- Ge2BiGaTe5 (space group R3m), neutral Ge_Bi center, 36 atoms per supercell: r2SCAN+rVV10 (remark: doubtful) DOS near EF (about ±0.4 eV) 0.301 states/eV per atom
- Y6ZnTe3S2 (space group C2/m), P_S center, 1 of 6 replaced: hybrid DFT (HSE06) ΔE_sub 0.49 eV
- Zr4S7Se (space group P3m1), Ta substituting for Zr (site 2 of 4), 1 in 12: HSE06+D3(BJ) theoretical E_gap (HOMO-LUMO) 0.000 eV
- Cu2SO5 (space group C2/m): DFT-PBEsol (remark: doubtful: the moment doesn't fit the electron count, so bands are partly filled on this k-mesh) DOS near EF (about ±0.4 eV) 0.333 states/eV per atom, degree of spin polarisation around EF -26.76 %, largest single-site spin moment (m_max) 0.409 Bohr magnetons; vs experimental value: ordered moment = 0.86 μB (monoclinic dolerophanite, for Cu, 1.5 K, neutron powder diffraction)
- CaMnSb2 (space group P4/nmm), neutral Va_Sb center (8-fold site), 32 atoms per supercell: TASK (remark: not the ground state) DOS near EF (about ±0.4 eV) 0.332 states/eV per atom, degree of spin polarisation around EF -14.71 %, cell spin magnetic moment 38.45 Bohr magnetons, largest single-site spin moment (m_max) 4.432 Bohr magnetons
- Pt3Si (space group C2/m), (010) facet, 11.7 Å thick layer: DFT-PBEsol work function Φ 5.27 eV
- AuAg2In (space group P4/mmm), Pb_In center, 1 of 8 replaced: DFT-PBEsol ΔE_sub 0.73 eV
- CsRbBr2F12 (space group R-3m): r2SCANh theoretical band gap Eg 5.17 eV
- Ag2PbMnCl6 (space group R-3), (10-10) surface, 7.7 Å film: DFT (r2SCAN) γ_surf 0.16 J m⁻²
- GeAs2Te4 (space group R-3m), Br substituting for Te (6-fold site), 1 in 16: DFT (r2SCAN) (remark: doubtful: it includes the strain energy of another functional's geometry) ΔE_sub -0.20 eV
- SrZrPI (space group R3m), (11-20) surface, 8.1 Å film: DFT-PBEsol γ_surf 0.70 J m⁻²
- Au4CuGa (space group Cmmm), (010) facet, 5.4 Å thick layer: DFT-PBEsol work function Φ 4.83 eV